First-principles data

At the r2SCAN meta-GGA level, Y2PtSn [#11] shows an average volume per atom of 25.1 Å³ per atom.

At the r2SCAN meta-GGA level, Mn5Ni6Cu4Sb5 [#82] shows an average volume per atom of 14.3 Å³ per atom.

At the r2SCAN+rVV10 level, Bi2InTe3Cl3 [#157] shows an average volume per atom of 31.8 Å³ per atom.

At the r2SCAN+U+rVV10 level, V2O3F3 [#6] shows an average volume per atom of 11.8 Å³ per atom.

At the rev-vdW-DF2 level, LuOCl [P4/nmm] shows an average volume per atom of 16.0 Å³ per atom.

According to DFT (PBE), Ta2ReB2 [#127] (without spin polarization) has an average volume per atom of 12.1 Å³ per atom.

According to r2SCAN+rVV10, NaYZn2Se4 [R-3m] has an average volume per atom of 24.1 Å³ per atom.

At the HSE06 hybrid DFT level, TlRu(SO4)2 [#12] shows an average volume per atom of 14.9 Å³ per atom.

According to r2SCAN meta-GGA, NaPd3O6 [#12] has an average volume per atom of 14.0 Å³ per atom.

At the DFT (PBE) level, MgHfCo4 [#216] (without spin polarization) shows an average volume per atom of 13.0 Å³ per atom.

At the r2SCAN+rVV10 level, Cs3Fe2Cl9 [P63/mmc] shows an average volume per atom of 28.2 Å³ per atom. When it is measured, the volume is 28.79 Å³/atom (diffraction).

At the r2SCAN meta-GGA level, TlBiO2Cl2 [#59] shows an average volume per atom of 20.7 Å³ per atom.

According to r2SCAN meta-GGA, RhOF [#84] has an average volume per atom of 11.5 Å³ per atom.

According to r2SCANh, magnesium chloride [#162] has an average volume per atom of 21.2 Å³ per atom. As measured, MgCl2 (P-3m1) has a volume of 22.68 Å³/atom (diffraction).

At the r2SCAN meta-GGA level, PbGeS3 [#64] shows an average volume per atom of 27.3 Å³ per atom.

According to r2SCAN meta-GGA, SrNi4CuSi3 [Cmcm] (no spin) has an average volume per atom of 14.3 Å³ per atom.